Calculated properties

r²SCAN+D3(BJ) run on Ni2In-type CaH2 in P63/mmc, started as Cmcm finished: strong optical absorption onset E_onset at 10 μm⁻¹ = 2.948 eV, reflectance R at λ = 589 nm = 16.36 %, n(589 nm) = 2.358, extinction coefficient at 589 nm = 0.000, n(193 nm) = 1.354, extinction coefficient at 193 nm = 1.839
HSE06+D3 run on monoclinic C7H8N4S in P2_1, (001) biaxial strain, ε = -2% finished: average volume per atom = 9.9 Å^3/atom; vs lab value: unstrained C7H8N4S (P21): volume = 10.49 Å³/atom (296 K, diffraction)
r²SCAN+rVV10 run on rhombohedral Ta4MoSe10 in R3m finished: DOS near EF (about ±0.4 eV) = 0.513 states/eV per atom
DFT (r2SCAN) run on NbMo2Te6 in P-6m2 (remark: doubtful: it includes the strain energy of another functional's geometry) finished: E_f = -0.38 eV per atom
hybrid DFT (HSE06) run on tetragonal Hf2MnFeIr2Al2 in P-4m2 (remark: doubtful: it includes the strain energy of another functional's geometry) finished: E_f = -0.54 eV per atom
DFT (LDA) run on Nb5Cu3 in P4/mmm finished: DOS near EF (about ±0.2 eV) = 0.876 states/eV per atom
DFT (r2SCAN) run on trigonal NbGe7C8 in P3m1 finished: reflectance R at λ = 589 nm = 27.34 %, n(589 nm) = 3.179, extinction coefficient at 589 nm = 0.189, n(193 nm) = 3.631, extinction coefficient at 193 nm = 2.341
DFT-PBEsol run on trigonal Ho2CN2O2 in P-3m1 (remark: doubtful) finished: directionally averaged hole effective mass (harmonic mean) = 7.429 m_e
DFT (LDA) run on Al2GeSe in I-42d, -0.8% biaxial strain in the (001) plane finished: directionally averaged hole effective mass (harmonic mean) = 0.490 m_e
hybrid DFT (HSE06) run on orthorhombic VRe in Imma finished: bulk elastic modulus = 317 GPa
DFT (r2SCAN) run on orthorhombic Ca2Al3Ga5 in Amm2 finished: E_f = -0.34 eV per atom
DFT (LDA) run on orthorhombic SO2 (sulphur dioxide) in Aea2, under 1 GPa finished: me* = 1.51 m_e
DFT (r2SCAN) run on cubic ScNi4Co in F-43m finished: average volume per atom = 12.3 Å^3/atom
rev-vdW-DF2 run on Li2HfF6 in P-31m, at 3 GPa finished: average volume per atom = 10.6 Å^3/atom; vs lab value: Li2HfF6 (P-31m) at ambient pressure: volume = 11.06 Å³/atom (293 K, diffraction)
r²SCANh run on orthorhombic SrNb6O16 in Amm2 finished: theoretical minimum vertical band gap = 3.679 eV
DFT-PBEsol run on tetragonal MgV4Co5 in P4/mmm (remark: doubtful: two programs disagree under PBEsol) finished: n(589 nm) = 4.589, extinction coefficient at 589 nm = 3.818, n(193 nm) = 1.022, extinction coefficient at 193 nm = 2.317
hybrid DFT (HSE06) run on HfMoCo2Si4 in Pmmm finished: average volume per atom = 13.1 Å^3/atom
PET-OMat-S (machine-learned potential) run on tetragonal NiAg8 in I4/mmm finished: average volume per atom = 17.0 Å^3/atom
SCAN+rVV10 run on monoclinic Cu4AlGa2BS8 in C2, (001) biaxial strain, ε = -1.5% finished: theoretical VBM–CBM gap = 1.82 eV
MACE-MPA-0 (machine-learned potential) run on tetragonal KCu2PO4 in I-42m finished: average volume per atom = 12.6 Å^3/atom
DFT (r2SCAN) run on cubic KHgBr3 in Pm-3m finished: DOS near EF (about ±0.2 eV) = 0.145 states/eV per atom, G_Hill = 8.90 GPa, aggregate Young's modulus Y (VRH) = 24.13 GPa, c11 = 44.51 GPa, c12 = 19.75 GPa, c44 = 7.11 GPa
DFT (r2SCAN) run on monoclinic BaSb2O6 (barium antimonate) in C2/c finished: mass density = 5.695 g cm⁻³, average distance from each atom to its closest neighbor = 2.067 Å, lattice constant a = 7.670 Å, unit cell dimension b = 18.36 Å, lattice constant c = 5.506 Å, angle β between the conventional lattice vectors a and c = 134.1 deg
hybrid DFT (HSE06) run on orthorhombic CaCuO2 in Cmmm finished: average volume per atom = 11.8 Å^3/atom
AM05 run on monoclinic TaV3Co4Ge4 in Pm (remark: doubtful: it includes the strain energy of another functional's geometry) finished: E_f = -0.41 eV per atom